crystal  symmetry  system  theory  remark  result  experiment
Y-Pt-Zn-Al compound YPtZnAl2  I4mm, No. 107  -  r2SCAN+SOC  -  formation enthalpy -0.84 eV/atom  -
Ga2Ge2O7  P21/c, No. 14  -  HSE06  -  theoretical band gap 4.56 eV  -
BaCoSO  P21/m, No. 11  Na-on-Ba substitution (Na_Ba), 1 out of 8  HSE06  -  length of lattice vector a 3.972 Å; b 6.086 Å; lattice parameter c 6.719 Å; mean dopant–neighbour distance over the 4 closest atoms 2.913 Å; change in cell volume per atom -0.347 %  -
Au8Sn  I4/mmm  (001) surface, 6.1 Å film  r2SCAN  -  theoretical band gap 0.00 eV  -
USb  Fm-3m  -  PBEsol  -  volume per atom 28.3 Å³ per atom  volume 29.85 Å³/atom (diffraction)
Zr2TiN  Immm  neutral C interstitial, 36-atom cell  r2SCAN+SOC  -  D(E) averaged from about 0.4 eV below to about 0.4 eV above E_F 0.636 states/eV per atom  -
BaAg2Sn2  I4/mmm  Ca substituting for Ba, 1 in 5  HSEsol  -  D(E) averaged from about 0.4 eV below to about 0.4 eV above E_F 0.311 states/eV per atom  -
Fe-Co-Ni compound Fe3Co3Ni4  P3m1, No. 156  -  MS-PBEl  -  D(E) averaged from about 0.4 eV below to about 0.4 eV above E_F 0.819 states/eV per atom; near-E_F spin polarization -61.16 %; maximum spin magnetic moment on a single atom 2.667 μ_B  -
tantalum niobium germanide (TaNbGe)  Pnma, No. 62  (0 0 1) slab, 4.2 Å thick film  rev-vdW-DF2  -  D(E) averaged from about 0.2 eV below to about 0.2 eV above E_F 0.610 states/eV per atom  -
Y8O5N  C222  -  optB88-vdW  -  D(E) averaged from about 0.4 eV below to about 0.4 eV above E_F 0.573 states/eV per atom  -
Pb2SeTe  I41/amd, No. 141  -  PBEsol  -  median optical transition energy 1.983 eV  -
La3Ru  Pnma  Au substituting for Ru, 1 in 8  AM05  doubtful: it includes the strain energy of another functional's geometry  substitutional energy -0.95 eV  -
rhodium sulfide (Rh3S8)  R-3, No. 148  P-on-S substitution (P_S) (4-fold site), 1 out of 24  MS-B86bl  -  D(E) averaged from about 0.4 eV below to about 0.4 eV above E_F 0.301 states/eV per atom  -
indium aluminum antimonide (In6AlSb7)  R3, No. 146  neutral Sb self-interstitial (Sb_i), pure-element reservoirs, 42-atom supercell  PBEsol  -  formation enthalpy 2.23 eV  -
Ti-Mo-Al compound Ti2MoAl2  P-1, No. 2  -  PET-OMAD-S (machine-learned potential)  -  volume per atom 15.6 Å³ per atom  -
Ba2P  Fd-3m  -  HSE06  -  theoretical band gap 0.00 eV  -